DFT results

TlCu3O2 [R-3m, No. 166] by DFT-PBEsol → density 7.214 g cm⁻³, mean nearest-neighbour (NN) spacing 1.964 Å, lattice constant a 5.824 Å
V3S2 [R32, No. 155] by DFT-PBE → volume per atom 14 Å³/atom
ordered Sn0.5Ge0.5F4, 2D sheet, same cell size and shape as TiSnF8 by DFT-r2SCAN → E_vac − E_VBM 11.2 eV
Se [Pm-3m, No. 221] by DFT-PBEsol → bulk modulus B 82 GPa; vs experiment: Se (phase not stated): bulk modulus 9.1 GPa (measurement temperature between 1 and 300 K)
HgSnCl4, sheet by DFT-r2SCAN → E_vac − E_VBM 7.1 eV
LuTaO4 [P-4m2, No. 115] by GW (G₀W₀@PBE) (remark: doubtful) → calculated E_g^dir 2.785 eV
CaPTe3 [R-3, No. 148] by PBE+D3(BJ) → formation energy -0.6 eV per atom
Ir2Cu [I4/mcm, No. 140], (001) biaxial strain, ε = -2% by DFT-PBEsol → volume per atom 13 Å³/atom
HTT La2CuO4, (001) biaxial strain, ε = +3% by TPSS → volume per atom 14 Å³/atom; vs experiment: unstrained La2CuO4 (Cmce): volume 13.63 Å³/atom (diffraction)
W2Mo2Se7Te [Cm] by rVV10 (remark: doubtful) → electron effective mass m* 0.61 m_0
Pb2STe [C2/m], +3% uniaxial strain along [001] by PET-OMat-S (machine-learned potential) → volume per atom 31 Å³/atom
Rb2Au2Ti2PN3 [Fmm2, No. 42] by DFT-HSE06 → calculated bandgap 1.3 eV